DFT results

ZrSnS4, ultrathin sheet, on the lattice of TiSnS4 by PBE => workfunction 6.15 eV
ZrGe3O8 [C222], -3% biaxial strain in the (100) plane by PBEsol (remark: doubtful) => directionally averaged hole effective mass (harmonic mean) 2.215 mₑ
wurtzite BeTe [P63mc], +1.5% uniaxial strain along [11-20] by SCAN => average volume per atom 22.7 Å³/atom
HfTiVN3 [No. 156], -0.8% biaxial strain in the (10-10) plane by WC => density of states within about 0.2 eV of the Fermi energy 0.492 states/eV per atom
lithium calcium germanate [No. 121], -1.5% biaxial strain in the (001) plane by GW (G0W0@PBE) => calculated energy gap 6.80 eV
RhCo4Ni [No. 156], at 2 GPa by PBEsol => net spin moment 1.27 μB per atom
BaAlGeH [No. 156], on the lattice of SrAlGeH by PBEsol => lowest optical phonon frequency at Γ (imaginary shown as negative) 122.6 cm^-1
lead scandium tantalum oxide [No. 123], at 4 GPa by PBE (remark: doubtful) => electron effective mass m* 0.45 mₑ
NbReSi4 [No. 12], +0.8% biaxial strain in the (001) plane by PET-OMAD-S (machine-learned potential) => E_strained − E_unstrained 2.199 meV atom⁻¹, mean in-plane stress σ_∥ (positive = tensile) 3.190 GPa
LaNbO4 [I41/a], -1% biaxial strain in the (001) plane by PBEsol (remark: doubtful) => directionally averaged hole effective mass (harmonic mean) 2.041 mₑ
ordered W0.5Mo0.5SSe [No. 187] by GFN1-xTB (tight binding) => directionally averaged hole effective mass (harmonic mean) 1.047 mₑ, Voigt–Reuss–Hill shear modulus 30.16 GPa, Hill-averaged Young's modulus 76.33 GPa, c11 166.8 GPa, c12 31.83 GPa
SnMgO2, ultrathin sheet by r2SCAN (remark: doubtful) => E_vac − E_VBM 3.72 eV
TiVAl2 [P4/mmm] by PBEsol => calculated energy gap 0.00 eV
TiO2 [P42/nmc], on the lattice of HfO2 by AM05 => calculated energy gap 1.72 eV [experimental value: TiO2 (TiO2(B)): band gap = 3.0 eV (n-type)]
Hf2ZrSe6 [P-31m], at 6 GPa by LDA => lowest optical phonon frequency at Γ (imaginary shown as negative) 77.02 cm^-1
ordered ZnSn0.25Ge0.25Si0.5N2 [No. 1], -3% biaxial strain in the (001) plane by PBE => a 5.075 Å, length of lattice vector b 5.333 Å, cell length c 6.633 Å, mass density 5.746 g/cc, nearest-neighbor distance averaged over all atoms 1.837 Å, minimum first-shell distance around N 1.726 Å
BaPbHf2O6 [No. 123], -2.4% biaxial strain in the (001) plane by PBEsol => average volume per atom 13.6 Å³/atom
CsKO [F-43m], -0.8% biaxial strain in the (111) plane by PBE => average volume per atom 27.6 Å³/atom
NiAgIn [No. 156], +1% uniaxial strain along [1-100] by PBE => density of states within about 0.2 eV of the Fermi energy 0.486 states/eV per atom
ordered Mg0.5Zn0.5O [No. 8] by HSE06 => calculated energy gap 3.66 eV [experimental value: Mg0.5Zn0.5O (alloy): band gap = 4.5 eV (film, metastable solid solution)]
Zn3Bi2 [No. 224], at 6 GPa by PW91 (remark: doubtful) => density of states within about 0.2 eV of the Fermi energy 0.253 states/eV per atom
Ba2CoWO6 [Fm-3m], -0.75% biaxial strain in the (001) plane by PET-OMat-S (machine-learned potential) => average volume per atom 13.9 Å³/atom [experimental value: unstrained Ba2CoWO6 (Fm-3m): volume = 13.30 Å³/atom (diffraction)]
3R-moly disulfide, -1% biaxial strain in the (0001) plane by PBEsol => directionally averaged hole effective mass (harmonic mean) 0.701 mₑ [experimental value: unstrained MoS2 (2H, P63/mmc): hole mass = 0.8 m_e (in the basal plane, 20 K, ARPES)]
SnPtSe4, ultrathin sheet, +1.2% uniaxial strain in its plane, at right angles to a shortest lattice vector by PBE => a 3.806 Å, length of lattice vector b 6.668 Å, nearest-neighbor distance averaged over all atoms 2.576 Å, z_max − z_min of the atomic positions 2.997 Å, minimum first-shell distance around Pt 2.543 Å, maximum distance from Pt to its first-shell neighbors 2.544 Å